First-principles data

Calculations on Ag2InGaS4 (space group I-4) with GLLB-SC yield a computed min. direct gap of 1.867 eV.
In the lab, unstrained Ba2WO5 (Pnma) shows a band gap of 3.9 eV (powder, UV-vis diffuse reflectance). Calculations on Ba2WO5 (space group Pnma, no. 62) (+3% uniaxial strain along [001], other dimensions held) with hybrid DFT (HSE06) yield a computed min. direct gap of 4.298 eV.
With DFT (r2SCAN), we obtain for CdAg2SnTe4 (space group I-42m, no. 121) (on the lattice of CuAg2SnTe4) a computed min. direct gap of 0.289 eV.
Experimentally, LaNbO4 (monoclinic fergusonite, C2/c) has a band gap of 4.35 eV (powder, UV-vis diffuse reflectance). With HISS, we obtain for scheelite LaNbO4 a computed min. direct gap of 6.812 eV.
Calculations on CsLiCdO2 (space group C2/m, no. 12) with HISS+SOC yield a computed min. direct gap of 3.651 eV.
Calculations on AlNbO4 (space group I-4m2, no. 119) (+2% biaxial strain in the (001) plane, other dimensions held) with M08-HX yield a computed min. direct gap of 6.404 eV.
Calculations on La3Au3SbAs2H3 (space group R3, no. 146) with hybrid DFT (HSE06) yield a computed min. direct gap of 0.882 eV.
With DFT (LDA), we obtain for Mg3Ga2O6 (space group R3m, no. 160) (-2.4% biaxial strain in the (0001) plane, other dimensions held) a computed min. direct gap of 3.056 eV.
Experimentally, ZrO2 (tetragonal, P42/nmc) has a smallest direct gap of 5.87 eV (film, nanostructure, 5 nm layers in Al2O3 nanolaminate, Al2O3 absorption subtracted, optical transmission and reflection). With vdW-DF, we obtain for ZrO2 (space group P42/nmc) (+2% biaxial strain in the (100) plane, other dimensions held) a computed min. direct gap of 4.041 eV.
Calculations on Ca3Te2Se (space group Immm) with DFT-PBEsol yield a computed min. direct gap of 2.039 eV.
With hybrid DFT (HSE06), we obtain for Pb3Sn3SeS5 (space group Cm, no. 8) (-1.5% biaxial strain in the (100) plane) a computed min. direct gap of 1.253 eV, an E_strain of 2.102 meV atom⁻¹ and an average in-plane stress (σxx + σyy)/2 (tensile > 0) of -0.859 GPa.
With LDA (VWN), we obtain for CsKSeS (space group P3m1) a computed min. direct gap of 1.163 eV.
Calculations on AgCd2InS4 (space group I-42m, no. 121) (at 3 GPa) with PBE0 yield a computed min. direct gap of 2.504 eV.
Calculations on Cs2PdF6 (space group P-3m1, no. 164) (at 5 GPa) with TPSSh yield a computed min. direct gap of 3.727 eV.
Calculations on Na2ZnSiS4 (space group I-4, no. 82) with DSH yield a computed min. direct gap of 5.351 eV.
Calculations on Hf2Pt2TlSb (space group I-42d, no. 122) (on the lattice of Hf2Pt2AlSb) with revPBE0 yield a computed min. direct gap of 1.768 eV.
Calculations on ordered Ba0.5Sr0.5Ga2O4 (space group P-31m, no. 162) (on the lattice of BaSrAl4O8) with r2SCAN+D3(BJ)-ATM yield a computed min. direct gap of 3.840 eV.
Calculations on Ag2SeO4 (space group Fddd) with r2SCAN0+SOC yield a computed min. direct gap of 3.279 eV.
When unstrained AlP (F-43m) is measured, the smallest direct gap is 3.6 eV (298 K). With hybrid DFT (HSE06), we obtain for zinc-blende AlP (-1.6% biaxial strain in the (111) plane) a computed min. direct gap of 4.263 eV.
When unstrained GaN (wurtzite, P63mc) is measured, the band gap is 3.4 eV (optical). Calculations on GaN (+2.4% uniaxial strain along [1-100], other dimensions held) with DFT-PBEsol yield a computed min. direct gap of 1.716 eV.
Calculations on B5PAsSb3 (space group R3m) (-0.75% biaxial strain in the (10-10) plane) with DFT (r2SCAN) yield a computed min. direct gap of 1.111 eV.
Calculations on O1-NiO2 (+3% shear strain between [11-20] and [0001]) with r2SCAN+D3(BJ) yield a computed min. direct gap of 1.515 eV.
Calculations on Pb3Ge2Se2Te3 (space group Imm2, no. 44) with r2SCAN+rVV10 yield a computed min. direct gap of 0.524 eV.
Calculations on CdAs2 (space group I4122, no. 98) (-0.75% uniaxial strain along [110]) with hybrid DFT (HSE06) yield a computed min. direct gap of 1.482 eV, an E_strain of 0.313 meV atom⁻¹ and a stress along the uniaxial loading direction (positive for tension) of -0.509 GPa.
Calculations on Ba2AlTaO6 (space group Fm-3m, no. 225) (at 4 GPa) with DSH yield a computed min. direct gap of 6.425 eV.
Calculations on NaAlSe2 (space group C2/c, no. 15) with hybrid DFT (HSE06) yield a computed min. direct gap of 3.583 eV.
Calculations on Ba2AuInO4 (space group P4/mmm, no. 123) with LAK yield a computed min. direct gap of 2.409 eV.
When unstrained CaS (NaCl type, Fm-3m) is measured, the smallest direct gap is 5.34 eV (single crystal, 2 K, direct gap at X point). Calculations on CaS (space group P63/mmc, no. 194) (+1% uniaxial strain along [11-20], other dimensions held) with DFT-PBEsol yield a computed min. direct gap of 2.638 eV.
Calculations on ordered Cd0.5Zn0.5Sc2O4 (space group F-43m, no. 216) with TASK yield a computed min. direct gap of 4.599 eV.
With AM05, we obtain for Ti3Pt3PbSi2 (space group Imm2) a computed min. direct gap of 0.983 eV.
With hybrid DFT (HSE06), we obtain for Ag2ZrTeO6 (space group R3, no. 146) a computed min. direct gap of 2.660 eV.
With r2SCAN0, we obtain for BaBS3 (space group P1, no. 1) a computed min. direct gap of 3.407 eV.